DFT results

At the LDA level, the point defect V_Cd⁰ in Ca1 Cd1 Sn1 (space group P31m, No. 157) (27-site supercell, all Δμ = 0 relative to the elemental phases) shows a formation enthalpy of 1.0 eV.
According to HSE06@PBE, the point defect Teᵢ⁰ in ZnTe (zinc telluride) (space group P6₃mc, No. 186) (periodic cell with 36 atoms) has a calculated width of the largest electronic gap close to E_F of 1.218 eV and a calculated HOMO-LUMO gap of 1.218 eV. In the lab, undoped ZnTe (cubic, F-43m) shows a band gap of 2.26 eV (300 K).
According to PBEsol, the zincblende gallium(III) phosphide (110) surface (film 9.6 angstroms in thickness) has an electron affinity χ of 4.5 eV. As measured, it has an electron affinity of 3.74 eV ((110) face, photoemission ionisation energy less the band gap).
According to PBE+D3(BJ), the C1 Ge1 Si1 Sn1 (112̄0) surface (space group P3m1, No. 156) (film 5.6 angstroms in thickness) has a calculated E_gap of 0.0 eV.
At the PBEsol level, the point defect Sᵢ⁰ in Nb4 S8 V1 (space group P6₃/mmc, No. 194) (periodic cell with 26 atoms) shows a D(E) averaged from about 0.4 eV below to about 0.4 eV above E_F of 0.268 states/eV per atom, an electron spin polarization in an energy window around E_F of 40.94 %, a cell spin magnetic moment of 2.266 Bohr magnetons and a largest local magnetic moment (spin contribution) of 1.387 Bohr magnetons.
At the PBE level, Bi substituting for Ge in β-MoGe2 (space group I4/mmm) (1 in 18) shows a cell length a of 3.360 angstrom, a c of 8.403 angstrom, a mean distance between the dopant and its 10 nearest neighbours of 2.842 angstrom and a relative change in mean atomic volume of 3.020 %.
According to PBE, B2 Cr1 Fe4 Si1 (space group I4/mcm, No. 140) has a D(E) averaged from about 0.4 eV below to about 0.4 eV above E_F of 0.915 states/eV per atom, an electron spin polarization in an energy window around E_F of -16.05 % and a largest local magnetic moment (spin contribution) of 1.406 Bohr magnetons.
According to PBEsol, the point defect Au_Mg in C14 Laves phase MgZn₂ (on 1 of 12 sublattice sites) has a D(E) averaged from about 0.4 eV below to about 0.4 eV above E_F of 0.256 states/eV per atom.
According to PBE, Ba3 O12 Sn4 Sr1 (space group Im3̄m, No. 229) has an enthalpy of formation of -2.0 eV per atom.
According to HSE06@PBE, a 2D form of Mo1 Te4 W1 (space group Cm, No. 8) (1-layer-thick film) has an electron affinity χ of 3.3 eV.
According to PBE+D3, the Cd4 S3 Se1 (010) surface (space group Cm, No. 8) (film 4.2 angstroms in thickness) has an ionisation energy of 6.0 eV.
At the PBE level, Ag1 Cu1 In1 Pd1 (space group P3m1, No. 156) shows a cell length a of 3.026 angstrom, a c of 8.627 angstrom, a density ρ of 9.529 g/cm3, a mean nearest-neighbour distance of 2.735 angstrom and a minimum interatomic distance of 2.705 angstrom.
According to RPBE, Li substituting for Cu in MgCu2 (space group Fd-3m) (1 in 16) has a D(E) averaged from about 0.4 eV below to about 0.4 eV above E_F of 0.379 states/eV per atom.
At the RPBE level, As2 Co1 Li2 Mn1 (space group P4̄m2, No. 115) (remark: doubtful) shows a D(E) averaged from about 0.4 eV below to about 0.4 eV above E_F of 0.525 states/eV per atom, an electron spin polarization in an energy window around E_F of 8.19 % and a largest local magnetic moment (spin contribution) of 2.576 Bohr magnetons.
According to PBE0@PBE, the (110) surface of HfSnS4 (space group I41/a) (8.8 Å film) has an ionisation energy of 6.9 eV.
According to r2SCAN, B1 muriate of potash has a calculated minimum vertical band gap of 5.836 eV. When it is measured, the band gap is 8.5 eV (NaCl type).
At the PBEsol level, the point defect Nb_Li⁰ (site 2 of 2) in Li2 Nb1 S6 Ta1 (space group R3, No. 146) (30-site supercell, all Δμ = 0 relative to the elemental phases) shows a formation enthalpy of 0.0 eV.
At the WC level, the Co1 Ni3 Pd2 (010) surface (space group Amm2, No. 38) (film 5.6 angstroms in thickness) shows a vacuum work function of 4.6 eV.
According to r2SCAN, the (11-20) surface of AuCu (space group P-6m2) (8.6 Å film) has a vacuum work function of 4.8 eV.
At the PBEsol level, the (110) surface of rutile MgF2 (space group P42/mnm) (9.8 Å film) shows a surface energy σ of 0.7 J/m2.
According to PBEsol, C1 N7 Si6 (space group P1, No. 1) (mid pair) has a largest local magnetic moment (spin contribution) of 0.358 Bohr magnetons and a pairwise interaction energy ΔE_int (positive = repulsive) of -0.163 eV.
According to revPBE+D3(BJ), the hexagonal gallium(III) nitride (101̄0) surface (film 8.4 angstroms in thickness) has an ionisation energy of 5.5 eV. Experimentally, GaN (P63mc) has an ionisation energy of 7.5 eV (p-type; sum of electron affinity and band gap).
According to r2SCAN, the (010) surface of CaF2 (space group Pnma) (5.3 Å film) has a surface energy σ of 0.7 J/m2. Experiment gives CaF2 (Fm-3m) a surface energy of 0.45 J/m² (experimental).
According to PBEsol, the point defect Si_C in rocksalt hafnium monocarbide (space group Fm3̄m, No. 225) (on 1 of 27 sublattice sites) has a ΔE_sub of 2.9 eV.
At the LDA level, HfSeTe (space group P3m1) shows a volume of 25 Å^3/atom.
At the r2SCAN+D3(BJ) level, a sheet of gamma-GaSe (space group R3m) (2 layers) shows a mean nearest-neighbour distance of 2.445 angstrom, a vertical distance between the top and bottom atoms of 12.80 angstrom and an average spacing between adjacent layers of 8.048 angstrom.
At the PBE level, the Fe2 Ni1 Pt3 (001) surface (space group P2/m, No. 10) (film 13.2 angstroms in thickness) shows a D(E) averaged from about 0.2 eV below to about 0.2 eV above E_F of 1.031 states/eV per atom, an electron spin polarization in an energy window around E_F of -59.33 % and a largest local magnetic moment (spin contribution) of 3.117 Bohr magnetons.
At the PET-OMat-S (machine-learned potential) level, the point defect Cl_S (site 1 of 3) in Ge1 S3 Se1 Sn1 (space group P1, No. 1) (on 1 of 18 sublattice sites) shows a ΔE_sub of -0.4 eV.
According to HSE06, a (110) slab of HgSe (mercuric selenide) (around 9 angstroms thick, outermost selenium swapped out for tellurium) has a calculated minimum vertical band gap of 1.172 eV.
According to PBEsol, the (112̄0) surface of AlB₂ (aluminium diboride) (space group P6/mmm, No. 191) (film 9.0 angstroms in thickness) has a mean nearest-neighbour distance of 1.914 angstrom, a z_max − z_min of the slab's atomic positions of 7.940 angstrom and a minimum interatomic distance of 1.661 angstrom.
According to PET-OMat-S (machine-learned potential), Al3 Fe2 Ni1 (space group P3̄m1, No. 164) has a Voigt–Reuss–Hill shear modulus of 111.2 GPa, a Hill-averaged Young's modulus of 274.3 GPa, a largest normal-mode wavenumber at the simulation cell's Brillouin-zone center of 364.6 cm-1, an energy of mixing ΔE_mix (reference states: FeAl and NiAl, both in space group Pm3̄m) of -23.91 meV/atom, a Hill-averaged Poisson ratio of 0.233 and a polycrystalline longitudinal sound velocity of 7.349 km/s.
According to HSE06, fluorite-type strontium dichloride (space group Fm3̄m, No. 225) has a calculated E_gap of 6.6 eV. When it is measured, the band gap is 7.5 eV.